First-principles data

Task: estimate the PET-OMat-S (machine-learned potential) result for NbGe3 (I4/mmm).
Answer: ΔHf 0.12 eV atom⁻¹

Task: estimate the PET-MAD-S 1.6 (machine-learned potential) result for zinc-blende CdSe (+2.4% biaxial strain in the (001) plane, other dimensions held).
Answer: energy relative to the unstrained structure 10.03 meV per atom and half-trace of the in-plane stress tensor (compression negative) 2.202 GPa

As measured, ZnO (P63mc) has a Debye temperature of 416 K (wurtzite, calorimetric, low-temperature limit).
Q: What does PET-OMAD-S (machine-learned potential) give for wurtzite ZnO?
A: The Debye temperature ΘD from the average sound velocity is 382.2 K.

Task: estimate the DFT-PBE result for B2 NiAl.
Answer: density of states N(E) averaged over approximately EF ± 0.4 eV 0.441 states/eV per atom

Q: What does HSE06@PBE give for ZnSiN2 (R3m) (+1.5% biaxial strain in the (0001) plane, other dimensions held)?
A: The calculated lowest direct bandgap is 2.001 eV.

Q: What does DFT-PBEsol give for chalcopyrite-type NaPN2 (+4.5% biaxial strain in the (001) plane, other dimensions held)?
A: The energy relative to the unstrained structure is 40.14 meV per atom and the half-trace of the in-plane stress tensor (compression negative) is 12.06 GPa.

Task: estimate the DFT-PBEsol result for Mo5 Pt2 Ti1 (P-4m2).
Answer: density of states N(E) averaged over approximately EF ± 0.2 eV 1.086 states/eV per atom, VRH shear modulus G 98.07 GPa, Young's modulus E in the Hill approximation 262.1 GPa, elastic stiffness constant C11 492.6 GPa, elastic stiffness constant C12 165.9 GPa and elastic stiffness constant C13 158.6 GPa

Experimentally, unstrained SiC (3C, F-43m) has a smallest direct gap of 6.0 eV (298 K).
Q: What does GW (G₀W₀@PBE) give for 3C-SiC (F-43m) (+2% uniaxial strain along [110])?
A: The calculated lowest direct bandgap is 5.438 eV.

Task: estimate the DFT-PBEsol result for Ga2AlP2As (I-4m2).
Answer: conduction-band effective mass 0.14 mₑ

Task: estimate the DFT-PBEsol result for CdZn2Se3 (I-4m2).
Answer: elastic stiffness constant C33 81.72 GPa, elastic stiffness constant C44 31.25 GPa, νH 0.332, longitudinal wave velocity of the polycrystalline aggregate 4.077 km s⁻¹, transverse acoustic velocity vT in polycrystalline form 2.047 km s⁻¹ and Debye temperature ΘD from the average sound velocity 236.2 K

Task: estimate the DFT (r2SCAN) result for C3 Hf1 Ti2 (P-3m1).
Answer: density of states N(E) averaged over approximately EF ± 0.2 eV 0.129 states/eV per atom

Experimentally, BN (phase not stated) has a band gap of 6.4 eV (300 K, indirect).
Task: estimate the HSE06@PBE result for w-BN.
Answer: calculated band-gap energy 6.58 eV

Task: estimate the PET-OMAD-S (machine-learned potential) result for Nb1 Ru2 Sb2 Ta1 (P-4m2).
Answer: VRH shear modulus G 59.91 GPa, Young's modulus E in the Hill approximation 161.6 GPa, maximum zone-centre phonon frequency ω_max of the modelled cell 234.1 cm^-1, enthalpy of mixing ΔH_mix from the F-43m end members TaRuSb and NbRuSb -1.595 meV per atom, νH 0.349 and longitudinal wave velocity of the polycrystalline aggregate 4.981 km s⁻¹

Q: What does DFT-PBEsol give for NiAl2 (P-3m1)?
A: The density of states N(E) averaged over approximately EF ± 0.2 eV is 0.382 states/eV per atom, the average band velocity magnitude at EF is 6.331 10⁵ m/s, the orientationally averaged unscreened plasma frequency is 6.277 eV, the intraband plasma frequency ωp (E ∥ ab) is 6.221 eV, the Drude plasma frequency for light polarized along c is 6.388 eV and the direction-averaged ρλ is 9.765 10⁻¹⁶ Ω m².

Q: What does PBE+D3(BJ) give for brucite (MgH2O2) (-0.5% uniaxial strain along [11-20])?
A: The mean transverse normal strain is 0.100 %.

Q: What does PBEsol on HSE06 bands + SOC give for H1 In1 O2 (Pmn21)?
A: The 300 K electron mobility averaged over x, y and z is 198.4 cm2/V·s.

Task: estimate the DFT (LDA) result for Ag1 Al3 (R-3m) (on the lattice of NiAl3).
Answer: density of states N(E) averaged over approximately EF ± 0.2 eV 0.379 states/eV per atom

Task: estimate the DFT-PBEsol result for Be1 S2 Sn1 (P-4m2) (on the lattice of BeZnS2).
Answer: density of states N(E) averaged over approximately EF ± 0.2 eV 0.344 states/eV per atom and average band velocity magnitude at EF 5.142 10⁵ m/s

Task: estimate the DFT-PBEsol result for Be1 Hg1 S2 (R3m) (+3.6% uniaxial strain along [0001]).
Answer: elastic stiffness constant C13 42.61 GPa, elastic stiffness constant C33 169.1 GPa, elastic stiffness constant C44 29.39 GPa, energy relative to the unstrained structure 10.15 meV per atom, axial stress under uniaxial loading (tensile positive) 4.874 GPa and νH 0.297

Measurements on RuAl (Pm-3m) find a = 2.992 Å (diffraction) and a density of 7.95 g/cm³ (B2).
Q: What does DFT-PBEsol give for B2 RuAl?
A: The lattice parameter a is 2.976 Å, the ρ is 8.064 g/cm³, the mean nearest-neighbour distance is 2.578 Å and the average bond length from Ru to its 8 closest atoms is 2.578 Å.

Task: estimate the DFT-PBEsol result for antifluorite Rb2Te (Fm-3m).
Answer: VRH shear modulus G 5.68 GPa, Young's modulus E in the Hill approximation 14.84 GPa, elastic stiffness constant C11 21.09 GPa, elastic stiffness constant C12 8.61 GPa, elastic stiffness constant C44 5.34 GPa and maximum zone-centre phonon frequency ω_max of the modelled cell 82.98 cm^-1

Q: What does DFT-PBEsol give for Mg8SiGe3 (Pm-3m)?
A: The volume per atom is 21.4 Å³/atom.

Task: estimate the SCAN result for B2 ScAg (Pm-3m).
Answer: B0 99 GPa

In experiments on Rb0.5K0.5Cl (alloy, rock salt, Fm-3m), the bulk modulus is 16.9 GPa (300 K, adiabatic, from single-crystal constants, resonance).
Task: estimate the DFT-PBEsol result for ordered Rb0.5K0.5Cl (P4/mmm).
Answer: B0 18 GPa

Q: What does DFT-PBEsol give for α-LiAlO2 (R-3m)?
A: The VRH shear modulus G is 109.5 GPa, the Young's modulus E in the Hill approximation is 263.9 GPa, the elastic stiffness constant C11 is 414.8 GPa, the elastic stiffness constant C12 is 88.65 GPa and the elastic stiffness constant C13 is 32.00 GPa.

Task: estimate the DFT (r2SCAN) result for C1 V1 W1 (I-4m2).
Answer: ΔHf -0.22 eV atom⁻¹

Task: estimate the DFT-PBE result for C15 SrAl2.
Answer: volume per atom 23.8 Å³/atom

Task: estimate the DFT-PBEsol result for ordered Ta0.25Nb0.75 (P4/mmm) (on the lattice of TaMo3).
Answer: in-plane ρ0 × λ (⊥ c) 3.865 10⁻¹⁶ Ω m² and c-axis resistivity–mean free path product 3.884 10⁻¹⁶ Ω m²

Task: estimate the PET-OMAD-S (machine-learned potential) result for 2H-AgGaO2.
Answer: orientation-averaged phonon thermal conductivity at room temperature 19.85 W/mK, κph(300 K) perpendicular to the c axis 19.10 W/mK, c-axis κ_lat at room temperature 21.34 W/mK and mean phonon thermal conductivity κph at room temperature, excluding phonon-isotope scattering 20.09 W/mK

Measurements on CsH (Fm-3m) find a volume of 32.40 Å³/atom (diffraction).
Q: What does DFT (LDA) give for rock-salt CsH (Fm-3m)?
A: The volume per atom is 28.2 Å³/atom.

Q: What does DFT (LDA) give for Li2 Mg1 O2 (P-3m1)?
A: The wavenumber of the lowest-lying optical phonon at the Brillouin zone centre (negative if imaginary) is 321.8 cm^-1.

Experimentally, Ti2CS (P63/mmc) has a resistivity of 52 μΩ cm (211 MAX phase, 300 K) and a resistivity of 52 μΩ cm (MAX phase, 300 K, residual resistivity ratio 2.3).
Q: What does DFT-PBEsol give for Ti2CS MAX phase?
A: The basal-plane ρe-ph at room temperature is 13.86 μΩ-cm, the phonon resistivity ρph parallel to c at room temperature is 17.01 μΩ-cm, the electron-phonon mass enhancement parameter λ is 0.114 and the 300 K electron mean free path is 20.59 nm.